| Crystal | Space group | Case | Theory | Remark | Result | experimental value |
|---|---|---|---|---|---|---|
| Sc3RhCo2 | P4/mmm | (101) surface, 5.9 Å film | HSE06 | - | largest local spin magnetic moment μ_spin 1.604 Bohr magnetons | - |
| MgMnBi2S4Cl2 | C2/m | - | r2SCAN | not the ground state | largest local spin magnetic moment μ_spin 4.446 Bohr magnetons | - |
| β-Co2As2O7 | C2/m | (110) surface, 9.9 Å film | HISS | - | largest local spin magnetic moment μ_spin 2.749 Bohr magnetons | - |
| Hf2WIrO8 | Cmmm | - | PBEsol+SOC | doubtful | largest local spin magnetic moment μ_spin 0.138 Bohr magnetons; maximum absolute m_orb over all atomic sites 0.033 Bohr magnetons | - |
| MnSnSe4 | P2/m | sheet, 2 layers | TASK | - | largest local spin magnetic moment μ_spin 3.738 Bohr magnetons | - |
| KLiCu2Cl4 | I222 | v_Cl^×, 32-atom simulation cell | PBEsol | doubtful: the result may have an error that comes from the set-up or the analysis | largest local spin magnetic moment μ_spin 0.138 Bohr magnetons | - |
| FeZrBr6 | C2/m | - | TASK | - | largest local spin magnetic moment μ_spin 3.721 Bohr magnetons | - |
| EuVO4 | - | (001) film, about 11 Å thick, with Se for the outermost O | PBEsol | - | largest local spin magnetic moment μ_spin 6.387 Bohr magnetons | - |
| Rb4TiVF10 | C2/m | - | PBEsol | - | largest local spin magnetic moment μ_spin 1.712 Bohr magnetons; ΔE_mix vs. Immm Rb2TiF5 and Immm Rb2VF5 -10.83 meV per atom | - |
| K2RuF2Cl4 | C2/m | - | r2SCAN | - | largest local spin magnetic moment μ_spin 1.298 Bohr magnetons | - |
| Mo4GaSe8 | I-4m2 | - | r2SCAN | - | largest local spin magnetic moment μ_spin 0.212 Bohr magnetons | - |
| rhombohedral perovskite LaGaO3 | - | Ta_La, 1 out of 8 | r2SCAN | doubtful: the result may have an error that comes from the set-up or the analysis | largest local spin magnetic moment μ_spin 0.978 Bohr magnetons | - |
| NdScO4 | Cm | - | PBEsol+SOC | - | largest local spin magnetic moment μ_spin 2.756 Bohr magnetons; maximum absolute m_orb over all atomic sites 1.769 Bohr magnetons | - |
| Ba3NiO4 | R-3c | Na_Ni, 1 out of 4 | r2SCAN | doubtful: the run may have ended in a false, metastable or unconverged electronic or spin state | largest local spin magnetic moment μ_spin 1.494 Bohr magnetons | - |
| lenaite (AgFeS2) | - | - | r2SCAN+rVV10 | - | largest local spin magnetic moment μ_spin 3.473 Bohr magnetons | - |
| trirutile MgBi2O6 | - | Au_Mg, 1 out of 4 | r2SCAN+rVV10 | - | largest local spin magnetic moment μ_spin 0.453 Bohr magnetons | - |
| Ba2UMnO6 | Fm-3m | - | PBEsol | - | largest local spin magnetic moment μ_spin 3.730 Bohr magnetons | - |
| MgNi4O8 | R-3m | - | AM05 | - | largest local spin magnetic moment μ_spin 1.450 Bohr magnetons | - |
| FeSO4 | Pmn21 | (100) slab, 5.9 Å thick film | PBEsol | not the ground state; doubtful: the result may have an error that comes from the set-up or the analysis | largest local spin magnetic moment μ_spin 3.364 Bohr magnetons | - |
| CrSeI | P21/m | - | r2SCAN+rVV10 | - | largest local spin magnetic moment μ_spin 3.094 Bohr magnetons | - |
| Rb2NaMnO4 | P21/m | - | r2SCAN+rVV10 | - | largest local spin magnetic moment μ_spin 1.544 Bohr magnetons | - |
| Ruddlesden-Popper SrSm2Al2O7 | - | - | r2SCAN | - | largest local spin magnetic moment μ_spin 4.900 Bohr magnetons | - |
| RbCeSe2 | R-3m | (11-20) slab, 4.3 Å thick film | MS1 | - | largest local spin magnetic moment μ_spin 0.938 Bohr magnetons | - |
| BaMnAs2O8 | C2/m | - | HSE06 | not the ground state | largest local spin magnetic moment μ_spin 2.700 Bohr magnetons | - |
| TlCuMnSe2 | I-4m2 | - | r2SCAN | not the ground state | largest local spin magnetic moment μ_spin 4.330 Bohr magnetons | - |
| Ba2BiTaO6 | C2/m | Ge_Ta, 1 out of 4 | r2SCAN+rVV10 | - | largest local spin magnetic moment μ_spin 0.049 Bohr magnetons | - |
| double perovskite La2FeCoO6 | R-3 | Sn_Co, 1 out of 4 | PBEsol | - | largest local spin magnetic moment μ_spin 3.533 Bohr magnetons | - |
| NdTeCl | - | (001) slab, ≈8 Å thick, Te → S substitution at the outermost Te sites | PBEsol+SOC | - | largest local spin magnetic moment μ_spin 3.008 Bohr magnetons; maximum absolute m_orb over all atomic sites 1.904 Bohr magnetons | - |
| Zn2PbMnO6 | R3 | - | HLE16 | - | largest local spin magnetic moment μ_spin 3.466 Bohr magnetons | - |
| H2MnPCO6 | C2/m | - | r2SCAN | - | largest local spin magnetic moment μ_spin 4.423 Bohr magnetons | - |
| orthorhombic perovskite SrZrO3 | Pnma | Mo_Zr, Mo doping level: 12.5% | DD-RSH-CAM | doubtful: differences from other cells or methods may come from unequal k-meshes, smearings or other settings | largest local spin magnetic moment μ_spin 1.293 Bohr magnetons | - |
| GeCu2O4 | C2/c | - | LDA | - | largest local spin magnetic moment μ_spin 0.000 Bohr magnetons | GeCu2O4 (I41/amd): ordered moment = 0.89 μB (for Cu, 2 K, neutron powder diffraction) |